Simulation summary

MnMo₄ (space group R-3m) by PET-OMat-S (machine-learned potential) (remark: not the ground state) → C44 102.9 GPa, Hill-averaged Poisson ratio 0.308, longitudinal acoustic velocity (polycrystalline average) 5.967 km s⁻¹, polycrystalline transverse sound velocity 3.145 km s⁻¹, θD from elastic constants 425.8 K
CaCu₄Sn (space group F-43m) by hybrid DFT (HSE06) → atomic volume 16.0 A^3/atom
Co₂FeSn₃ (space group Cmmm) by DFT (r2SCAN) (remark: not the ground state; doubtful: it relaxed to a cell whose proportions differ from the given one's by over 8%; without LO-TO splitting) → highest optical phonon frequency at Γ 263 cm^-1
ordered CsO₄I₀.₅Br₀.₅ (space group I-4m2) by DFT (r2SCAN) → atomic volume 21.2 A^3/atom
ordered Cd₀.₂₅Mg₀.₇₅S₀.₇₅Se₀.₂₅ (space group Pmm2) by DFT (r2SCAN) → density 3.091 g/cm³, avg. NN distance rNN 2.483 Å, lattice parameter a 4.098 Å, unit-cell parameter b 4.098 Å, unit-cell parameter c 11.53 Å, mean distance d_avg of the 4 nearest atoms from the Mg site 2.493 Å
SrMgZn2Al2 (space group P-3m1) by hybrid DFT (HSE06) → density of states within about 0.2 eV of the Fermi energy 0.347 states/eV per atom
Al₃BaZn₂ (space group P6/mmm) by DFT-PBEsol → in-plane ρ0 × λ (⊥ c) 12.06 10⁻¹⁶ Ω m², c-axis resistivity–mean free path product 11.79 10⁻¹⁶ Ω m², Hill-averaged Poisson ratio 0.235, longitudinal acoustic velocity (polycrystalline average) 4.848 km s⁻¹, polycrystalline transverse sound velocity 2.852 km s⁻¹, θD from elastic constants 345.2 K
Pd₃Zr (space group Pm-3m) by optB88-vdW → formation enthalpy -0.83 eV atom⁻¹ [measured: Pd3Zr (P63/mmc): formation enthalpy -337.6 kJ/mol (powder, direct synthesis calorimetry)]
CsScTe₂ (space group R-3m) by DFT-PBEsol → lowest optical-branch frequency at the BZ center (negative for an imaginary mode) 55.38 cm^-1, average lattice thermal conductivity at 300 K 2.049 W/m-K, 300 K lattice thermal conductivity (LTC) transverse to the c axis 2.144 W/m-K, c-axis phonon thermal conductivity κph at T = 300 K 1.859 W/m-K, mean phonon thermal conductivity κph at 300 K, excluding phonon-isotope scattering 2.061 W/m-K
AsBrCd₂ (space group I-42d) by r2SCAN-L → atomic volume 31.6 A^3/atom
Zr4Ge2CN (space group P-3m1) by optB88-vdW → calculated E_gap 0.00 eV
AuIn₄Ni₃ (space group Im-3m) by DFT (r2SCAN) (remark: without LO-TO splitting) → highest optical phonon frequency at Γ 196 cm^-1
ZrTe2 (space group R-3m), at 3 GPa by HSE06+D3(BJ) (remark: without LO-TO splitting) → highest optical phonon frequency at Γ 249 cm^-1
Ag₃CuIn₂ (space group P2/m) by DFT (r2SCAN) → formation enthalpy 0.02 eV atom⁻¹
Ruddlesden-Popper Sr2TiO4 (space group I4/mmm) by DFT (r2SCAN) → calculated E_gap 2.43 eV [measured: band gap 3.5 eV (powder, UV-Vis against BaSO4)]
InMnRh₂ (space group R-3m) by DFT-PBEsol → atomic volume 14.9 A^3/atom